Relaxed structures from a DFT study of interstitial Ag in MoTe2 (P63/mmc)

They can include metastable forms and reference structures, such as a clean host or a free molecule. Learned potentials proposed many of the starting structures, and made any amorphous part.

A periodic cell (AgMo18Te36, charge -1), relaxed in HSE06:
55
Lattice="10.6266 0 0 5.3133 9.2029 0 0 0 14.1809" pbc="T T T"
Te 10.627 4.087 1.85
Te 1.804 1.044 1.907
Te 5.322 1.046 1.854
Te 8.828 1.039 1.909
Te 3.562 4.092 1.857
Te 7.075 4.089 1.881
Te 5.307 7.136 1.909
Te 8.846 7.164 1.852
Te 12.396 7.166 1.872
Mo 10.621 2.057 3.646
Mo 8.863 5.115 3.628
Mo 12.401 5.087 3.625
Mo 7.092 8.177 3.649
Mo 10.602 8.204 3.626
Mo 3.583 2.069 3.661
Mo 7.056 2.057 3.671
Mo 5.305 5.083 3.67
Mo 14.158 8.181 3.656
Te 1.783 1.035 5.407
Te 5.317 1.022 5.432
Te 8.857 1.032 5.422
Te 3.543 4.098 5.431
Te 7.098 4.102 5.425
Te 10.627 4.1 5.405
Te 5.32 7.159 5.421
Te 8.865 7.154 5.407
Te 12.376 7.15 5.389
Te 8.841 5.101 8.749
Te 12.397 5.105 8.742
Te 10.622 8.181 8.742
Te 7.075 2.049 8.767
Te 10.62 2.043 8.753
Te 3.564 2.053 8.786
Te 5.312 5.103 8.769
Te 7.083 8.171 8.752
Te 14.156 8.168 8.768
Mo 1.78 1.021 10.519
Mo 5.338 0.999 10.549
Mo 8.848 1.027 10.525
Mo 3.539 4.117 10.549
Mo 7.076 4.088 10.547
Mo 10.635 4.12 10.504
Mo 5.319 7.145 10.528
Mo 8.884 7.146 10.503
Mo 12.356 7.133 10.513
Te 3.543 2.037 12.302
Te 7.093 2.039 12.322
Te 10.632 2.068 12.266
Te 5.313 5.116 12.325
Te 8.864 5.114 12.293
Te 12.378 5.111 12.317
Te 7.112 8.163 12.266
Te 10.617 8.157 12.32
Te 14.135 8.159 12.265
Ag 15.937 9.201 14.177

A periodic cell (AgMo18Te36, charge +1), relaxed in DD-RSH-CAM:
55
Lattice="10.6266 0 0 5.3133 9.2029 0 0 0 14.1809" pbc="T T T"
Te 7.082 4.094 1.85
Te 8.851 7.168 1.85
Te 12.409 7.169 1.848
Te 1.795 1.041 1.924
Te 5.317 1.037 1.85
Te 8.832 1.045 1.926
Te 3.551 4.093 1.851
Te 10.629 4.089 1.85
Te 5.317 7.132 1.927
Mo 3.564 2.06 3.642
Mo 7.055 2.063 3.646
Mo 5.311 5.081 3.646
Mo 8.85 5.112 3.623
Mo 12.399 5.113 3.621
Mo 10.625 8.186 3.619
Mo 10.624 2.062 3.659
Mo 7.096 8.173 3.659
Mo 14.152 8.173 3.659
Te 1.786 1.035 5.418
Te 5.314 1.021 5.416
Te 8.844 1.035 5.418
Te 3.537 4.097 5.416
Te 7.095 4.1 5.42
Te 10.63 4.112 5.407
Te 5.315 7.147 5.418
Te 8.874 7.156 5.406
Te 12.384 7.155 5.407
Te 3.556 2.048 8.769
Te 7.065 2.047 8.768
Te 10.625 2.056 8.756
Te 5.309 5.091 8.768
Te 8.844 5.103 8.756
Te 12.403 5.106 8.758
Te 7.095 8.168 8.756
Te 10.625 8.182 8.759
Te 14.153 8.168 8.758
Mo 1.788 1.03 10.516
Mo 8.843 1.031 10.515
Mo 10.629 4.121 10.528
Mo 5.317 7.14 10.516
Mo 8.884 7.141 10.528
Mo 12.374 7.142 10.532
Mo 5.315 1.016 10.555
Mo 3.54 4.091 10.554
Mo 7.089 4.09 10.552
Te 10.623 2.071 12.248
Te 7.108 8.158 12.249
Te 14.143 8.161 12.248
Te 3.531 2.034 12.326
Te 7.089 2.035 12.325
Te 5.311 5.114 12.324
Te 8.857 5.109 12.324
Te 12.388 5.109 12.324
Te 10.622 8.165 12.324
Ag 15.935 9.2 14.177

A periodic cell (AgMo18Te36, net moment 1 μB), relaxed in DD-RSH-CAM:
55
Lattice="10.6266 0 0 5.3133 9.2029 0 0 0 14.1809" pbc="T T T"
Te 10.628 4.088 1.847
Te 8.849 7.167 1.85
Te 1.803 1.046 1.915
Te 5.32 1.042 1.853
Te 8.826 1.044 1.918
Te 3.555 4.093 1.855
Te 7.08 4.092 1.863
Te 5.312 7.13 1.919
Te 12.403 7.167 1.856
Mo 8.858 5.114 3.624
Mo 12.396 5.103 3.622
Mo 10.617 8.193 3.622
Mo 3.573 2.064 3.654
Mo 7.055 2.063 3.661
Mo 10.623 2.059 3.651
Mo 5.309 5.076 3.66
Mo 7.095 8.179 3.653
Mo 14.151 8.177 3.657
Te 1.784 1.036 5.416
Te 5.316 1.02 5.425
Te 8.851 1.033 5.421
Te 3.537 4.098 5.425
Te 7.099 4.102 5.427
Te 10.628 4.104 5.407
Te 5.318 7.153 5.419
Te 8.869 7.156 5.407
Te 12.38 7.152 5.401
Te 8.841 5.101 8.748
Te 12.402 5.104 8.749
Te 10.624 8.183 8.749
Te 7.07 2.047 8.767
Te 10.622 2.05 8.755
Te 3.559 2.051 8.774
Te 5.311 5.098 8.767
Te 7.088 8.17 8.753
Te 14.156 8.167 8.759
Mo 1.787 1.026 10.517
Mo 8.845 1.025 10.521
Mo 10.631 4.126 10.514
Mo 5.317 7.144 10.523
Mo 8.884 7.141 10.513
Mo 12.365 7.138 10.52
Mo 5.324 1.01 10.552
Mo 3.544 4.101 10.552
Mo 7.08 4.088 10.55
Te 3.537 2.036 12.318
Te 7.09 2.036 12.325
Te 10.627 2.072 12.256
Te 5.312 5.115 12.327
Te 8.86 5.111 12.311
Te 12.384 5.11 12.32
Te 7.113 8.159 12.257
Te 10.619 8.161 12.322
Te 14.136 8.157 12.258
Ag 15.938 9.201 14.178

A periodic cell (AgMo18Te36, charge -1), relaxed in DD-RSH-CAM:
55
Lattice="10.6266 0 0 5.3133 9.2029 0 0 0 14.1809" pbc="T T T"
Te 10.627 4.088 1.845
Te 8.846 7.164 1.847
Te 1.809 1.047 1.909
Te 5.322 1.046 1.85
Te 8.823 1.043 1.911
Te 3.562 4.093 1.853
Te 7.076 4.09 1.876
Te 5.308 7.13 1.911
Te 12.397 7.166 1.867
Mo 10.621 2.058 3.647
Mo 8.864 5.115 3.627
Mo 12.4 5.087 3.625
Mo 7.092 8.177 3.65
Mo 10.602 8.204 3.625
Mo 3.584 2.07 3.663
Mo 7.054 2.058 3.673
Mo 5.305 5.08 3.672
Mo 14.158 8.181 3.657
Te 1.783 1.036 5.412
Te 5.317 1.021 5.437
Te 8.857 1.032 5.427
Te 3.542 4.099 5.437
Te 7.1 4.103 5.431
Te 10.627 4.1 5.41
Te 5.32 7.159 5.425
Te 8.865 7.154 5.412
Te 12.376 7.15 5.393
Te 10.619 2.044 8.749
Te 8.84 5.1 8.744
Te 12.397 5.104 8.737
Te 7.083 8.171 8.748
Te 10.622 8.182 8.737
Te 7.074 2.049 8.762
Te 3.564 2.053 8.782
Te 5.312 5.103 8.765
Te 14.156 8.167 8.763
Mo 1.781 1.022 10.518
Mo 5.338 0.999 10.549
Mo 8.847 1.027 10.524
Mo 3.539 4.117 10.55
Mo 7.075 4.088 10.547
Mo 10.635 4.122 10.503
Mo 5.319 7.145 10.527
Mo 8.886 7.145 10.502
Mo 12.354 7.132 10.511
Te 3.543 2.037 12.307
Te 7.093 2.038 12.327
Te 10.632 2.073 12.264
Te 5.313 5.115 12.329
Te 8.863 5.113 12.297
Te 12.378 5.11 12.321
Te 7.117 8.16 12.264
Te 10.617 8.157 12.324
Te 14.13 8.156 12.264
Ag 15.937 9.201 14.177

A periodic cell (AgMo18Te36, charge -1), relaxed in DD-RSH-CAM:
55
Lattice="10.6266 0 0 5.3133 9.2029 0 0 0 14.1809" pbc="T T T"
Te 3.517 4.082 1.813
Te 10.637 4.075 1.837
Te 5.311 1.042 1.863
Te 8.836 1.047 1.935
Te 1.799 1.089 1.882
Te 7.081 4.083 1.87
Te 8.847 7.165 1.874
Te 12.406 7.166 1.866
Te 5.353 7.123 1.966
Mo 8.9 5.074 3.627
Mo 12.394 5.086 3.625
Mo 10.626 8.202 3.628
Mo 7.054 2.049 3.658
Mo 3.544 2.08 3.65
Mo 10.645 2.066 3.66
Mo 5.233 4.994 3.651
Mo 14.152 8.182 3.661
Mo 7.122 8.304 3.663
Te 5.304 1.025 5.422
Te 8.855 1.032 5.419
Te 7.096 4.096 5.412
Te 10.638 4.095 5.426
Te 5.349 7.127 5.375
Te 8.864 7.152 5.393
Te 12.384 7.15 5.397
Te 1.787 1.081 5.466
Te 3.505 4.082 5.457
Te 5.301 5.107 8.749
Te 12.434 5.121 8.717
Te 14.153 8.122 8.708
Te 3.556 2.053 8.778
Te 7.075 2.051 8.781
Te 10.59 2.076 8.799
Te 8.844 5.107 8.762
Te 7.084 8.171 8.755
Te 10.635 8.178 8.752
Mo 8.818 0.899 10.511
Mo 1.788 1.021 10.513
Mo 5.314 1 10.546
Mo 3.546 4.117 10.55
Mo 7.039 4.129 10.547
Mo 10.707 4.209 10.523
Mo 5.295 7.137 10.514
Mo 12.395 7.123 10.524
Mo 8.886 7.154 10.516
Te 10.587 2.079 12.209
Te 7.103 8.156 12.24
Te 3.533 2.037 12.308
Te 7.093 2.037 12.3
Te 5.302 5.128 12.337
Te 8.858 5.12 12.304
Te 14.14 8.114 12.291
Te 10.628 8.161 12.312
Te 12.422 5.122 12.361
Ag -0.001 -0.001 14.178
